Calculated properties

crystal & space group & system & functional & remark & result & expt. \\
\hline
CoTeCl & No. 12 & - & GW (G0W0@HSE06) & - & theoretical band gap 1.99 eV & - \\
CuNb & No. 221 & - & DFT-PBEsol & - & density of electronic states g(E) within roughly 0.2 eV on either side of the Fermi level 0.660 states/eV per atom; average v$_F$ 4.173 10⁵ m/s & - \\
FeCo$_2$Ge$_4$ & No. 12 & biaxial ε$_∥$ = +2.4%, (001) plane & BEEF-vdW & - & theoretical band gap 0.00 eV & - \\
In$_2$AlP$_2$As & No. 8 & - & WC & - & directional harmonic mean hole mass ⟨1/m$_h$*⟩⁻¹ 0.160 m0 & - \\
Ca$_2$Pt$_2$Al & No. 71 & -1.5% [001] uniaxial strain & DFT-PBEsol & - & density of electronic states g(E) within roughly 0.2 eV on either side of the Fermi level 0.424 states/eV per atom; E$_{strained}$ − E$_{unstrained}$ 1.378 meV per atom; axial stress under uniaxial loading (tensile positive) -1.336 GPa & - \\
Ba$_2$AlSbO$_6$ & No. 225 & - & DFT-PBEsol & doubtful & theoretical band gap 1.53 eV & - \\
Mg2SiGeO6 & P1 & - & DFT-r2SCAN & - & cell volume per atom 10.7 Å³ per atom & - \\
C$_3$S$_8$ & No. 2 & 6 GPa & HSE06+D3(BJ) & - & theoretical band gap 1.56 eV & - \\
Sn$_2$NbSe$_5$S & No. 8 & - & MS-PBEl & doubtful: it includes the strain energy of another functional's geometry & ΔH$_f$ -0.43 eV atom⁻¹ & - \\
Zn$_6$SSe$_2$Te$_3$ & No. 39 & - & DFT (LDA) & - & directional harmonic mean hole mass ⟨1/m$_h$*⟩⁻¹ 0.176 m0 & - \\
Mn$_3$Pt & No. 221 & up-up-down spin configuration & DFT-PBEsol & - & density of electronic states g(E) within roughly 0.2 eV on either side of the Fermi level 0.635 states/eV per atom; average v$_F$ 3.765 10⁵ m/s; spin polarization P close to the Fermi level -16.28 %; maximum local spin moment 2.673 μ_B; ΔE vs. the calculation with initially parallel spins -187.4 meV per Mn atom & Mn3Pt (Pm-3m): ordered moment = 3 μB (for Mn, give or take 0.3, at 77 K, by neutron diffraction, on a powder) \\
Y$_2$ZrO$_2$ & No. 139 & - & DFT-PBEsol & - & lowest zone-center optical phonon frequency (negative if imaginary) 72.82 cm^-1 & - \\